We ran HSE06+D3(BJ) on NbTeSe4 [No. 15] and found that its volume is 23.1 Å3/atom.
When Al4GaP3Se3 [No. 25] is calculated with r2SCAN+D3(BJ)-ATM, the volume is 22.2 Å3/atom.
We ran SevenNet-l3i5 (machine-learned potential) on TiTa2Mo3 [No. 35] and found that its volume is 16.7 Å3/atom.
When La4NiAl3 [No. 25] is calculated with SG4, the volume is 26.4 Å3/atom.
When copper germanium selenide (Cu2GeSe3) [No. 157] is calculated with DFT-PBEsol, the volume is 21.4 Å3/atom. When Cu2GeSe3 (Cc) is measured, the volume is 21.48 Å³/atom (293 K, diffraction).
We ran DFT-PBEsol on Cr2Mn [No. 63] (under biaxial strain of -1.6% in the (010) plane) and found that its volume is 10.7 Å3/atom.
When HfZrCoNi [No. 38] (under biaxial strain of -2% in the (001) plane) is calculated with hybrid DFT (HSE06), the volume is 15.6 Å3/atom.
When cesium hexafluoroiodate(V) (CsIF6) [No. 166] is calculated with hybrid DFT (HSE06), the volume is 22.1 Å3/atom.
When Fe3Rh [No. 221] is calculated with PET-OMat-S (machine-learned potential) (remark: not the ground state), the volume is 12.1 Å3/atom.
When InGa2N2As [No. 156] is calculated with DFT-PBEsol, the volume is 16.2 Å3/atom.
We ran DFT (r2SCAN) on BaP [No. 71] and found that its volume is 35.2 Å3/atom.
When molybdenum(IV) selenide (MoSe2) [No. 187] is calculated with rVV10, the volume is 23.1 Å3/atom.